Simulation summary

- intermetallic ZrPt₈ in #139: r²SCAN calculated density 19.39 g/cm³, mean nearest-neighbour (NN) spacing 2.795 Å, lattice constant a 8.442 Å, c-axis length 3.970 Å, average of the 12 shortest interatomic distances from the Zr site 2.799 Å [expt.: a = 8.413, c = 3.955 Å (polycrystal, X-ray diffraction at room temperature)]
- RbBaSrO6Cl in R3m: r²SCAN calculated density 4.549 g/cm³, mean nearest-neighbour (NN) spacing 1.982 Å, lattice constant a 5.793 Å, c-axis length 16.65 Å, average of the 6 shortest interatomic distances from the Cl site 1.700 Å